Computed values

Compound; Space group; Case; Functional; Calculated Eg [eV]; experimental value
ferroelectric LiTaO3; R3c; -; HSE06@PBE; 5.65; band gap 4.8 eV (powder, UV-vis diffuse reflectance)
B32 LiCd(111) surface; -; 7.6 Å thick layer; rSCAN; 0.00; -
orthorhombic K2AgP; Cmcm, orthorhombic; -; PBEsol; 1.14; -
monoclinic ordered Ga0.375Al0.625As; Cm, monoclinic; -; HSE06; 1.91; -